ordered Ta0.5Nb0.5N (10-10) (#187)
functional: r2SCAN
surface energy: 3.0 J m-2

amorphous Mg2Ta2O7 on 4H-SiC
functional: r2SCAN
remark: a learned potential made the glass
density of the dielectric: 5.99 g cm⁻³
optical dielectric constant of the insulator: 3.49

P-6m2 NbN(10-10) on Pm-3m ScPt3(100)
functional: r2SCAN+rVV10
interface separation energy: 3.31 J m-2
shortest interatomic distance across the interface: 2.04 angstrom
work function difference (NbN minus ScPt3): 0.803 eV

Nb3N2 (R-3c)
functional: r2SCAN+rVV10
net magnetic moment μ: 0.0 Bohr magnetons per atom

hexagonal scandium diboride (10-11) on a cubic zinc sulfide (110) substrate
functional: r2SCAN+rVV10 with HSE06 band edges
remark: this method failed a lab check: a barrier's change between two metals on one substrate
barrier height ΦBn: 1.22 eV
barrier height ΦBp: 2.19 eV

interface of In0.375Ga0.625As0.8125Sb0.1875 with Al0.0625Ga0.9375As0.5Sb0.5, (001) orientation, at the in-plane lattice constant of InP
functional: HSE06 with spin–orbit coupling
ΔEc (Al0.0625Ga0.9375As0.5Sb0.5 relative to In0.375Ga0.625As0.8125Sb0.1875): 0.465 eV
ΔEv (In0.375Ga0.625As0.8125Sb0.1875 relative to Al0.0625Ga0.9375As0.5Sb0.5): -0.146 eV
calculated Eg(In0.375Ga0.625As0.8125Sb0.1875): 0.505 eV
calculated Eg(Al0.0625Ga0.9375As0.5Sb0.5): 0.824 eV

monoclinic niobium pentoxide (001) covered by hexagonal aluminum nitride (10-10), lattice match 2
functional: r2SCAN+rVV10 with HSE06 band edges
ΔEv (AlN relative to Nb2O5): 1.97 eV
ΔEc (AlN relative to Nb2O5): 3.51 eV

cubic sodium bromide (100)/stannite Cu2CdGeTe4(001)
functional: r2SCAN+rVV10
interface separation energy: 0.308 J m-2
shortest interatomic distance across the interface: 2.63 angstrom
interface dipole (ID): -0.693 eV

fcc platinum(110)/orthorhombic LaOS(110)
functional: r2SCAN+rVV10
shortest interatomic distance across the interface: 2.17 angstrom
interface dipole (ID): 2.18 eV

P63mc BeO(10-10) on P4mm BaTiO3(210)
functional: r2SCAN+rVV10
interface separation energy: 1.64 J m-2
shortest interatomic distance across the interface: 1.60 angstrom
interface dipole (ID): 0.665 eV

orthorhombic dimolybdenum carbide (010) on a titanium dioxide (101) [P4_2/mnm] substrate
functional: r2SCAN+rVV10 with HSE06 band edges
remark: this method failed a lab check: a barrier's change between two metals on one substrate
barrier height ΦBn: 0.730 eV
barrier height ΦBp: 2.64 eV

I41/a SrMoO4(101) on I4/mmm Bi2O2Se(112)
functional: r2SCAN+rVV10
interface separation energy: 0.731 J m-2
shortest interatomic distance across the interface: 2.47 angstrom
interface dipole (ID): -0.822 eV

KLaO2 (#194)
functional: r2SCAN
atomic volume: 19 Å^3/atom
expt.: KLaO2 (R-3m): volume = 18.49 Å³/atom (diffraction)

fcc thorium(100)/cubic strontium oxide (100), lattice match 2
functional: r2SCAN+rVV10
remark: this method failed a lab check: work of separation
interface separation energy: 0.674 J m-2

hexagonal boron nitride (0001)/cubic zirconia(111)
functional: r2SCAN+rVV10
interface separation energy: 0.671 J m-2
shortest interatomic distance across the interface: 1.51 angstrom
interface dipole (ID): 0.213 eV

orthorhombic barium zinc oxysulfide (010) covered by cubic potassium magnesium fluoride (100)
functional: r2SCAN+rVV10 with HSE06 band edges
ΔEv (KMgF3 relative to BaZnOS): -3.32 eV
ΔEc (KMgF3 relative to BaZnOS): 3.10 eV